{"formula": "tetragonal ZnAl2O4", "sg": "I4/mmm, No. 139", "xc": "r²SCAN", "remark": "doubtful: it includes the strain energy of another functional's geometry", "E_f [eV atom⁻¹]": -1.60, "experiment": "ZnAl2O4 (cubic, Fd-3m): formation enthalpy = -2071.1 kJ/mol, or -3.0665 eV/atom (298 K)"}
{"formula": "trigonal Ga3P2Sb", "sg": "P3m1, No. 156", "xc": "LDA", "E_f [eV atom⁻¹]": -0.24}
{"formula": "AsSbSeTe2", "sg": "R3m", "xc": "r2SCAN+rVV10", "remark": "doubtful: it includes the strain energy of another functional's geometry", "E_f [eV atom⁻¹]": -0.11}
{"formula": "MgMn3Se4", "sg": "P-4m2", "xc": "SevenNet-0 (machine-learned potential)", "E_f [eV atom⁻¹]": -0.60}
{"formula": "cubic Na3Bi", "xc": "PET-MAD-S 1.6 (machine-learned potential)", "E_f [eV atom⁻¹]": -0.49, "experiment": "Na3Bi (P63/mmc): formation enthalpy = -180 kJ/mol (powder, experimental enthalpy quoted from thermochemical tables)"}
{"formula": "trigonal Ge3Si", "sg": "P3m1, No. 156", "xc": "revTPSS", "remark": "doubtful: it includes the strain energy of another functional's geometry", "E_f [eV atom⁻¹]": 0.03}
{"formula": "hexagonal W6ZnSiSe6", "sg": "P-6, No. 174", "xc": "r²SCAN", "remark": "doubtful: it includes the strain energy of another functional's geometry", "E_f [eV atom⁻¹]": 0.00}
{"formula": "beta-Li3PO4", "sg": "Pmn21", "xc": "PBE", "E_f [eV atom⁻¹]": -2.44, "experiment": "formation enthalpy = -2096 kJ/mol, or -2.715 eV/atom (powder, 298.15 K, evaluated thermochemical data)"}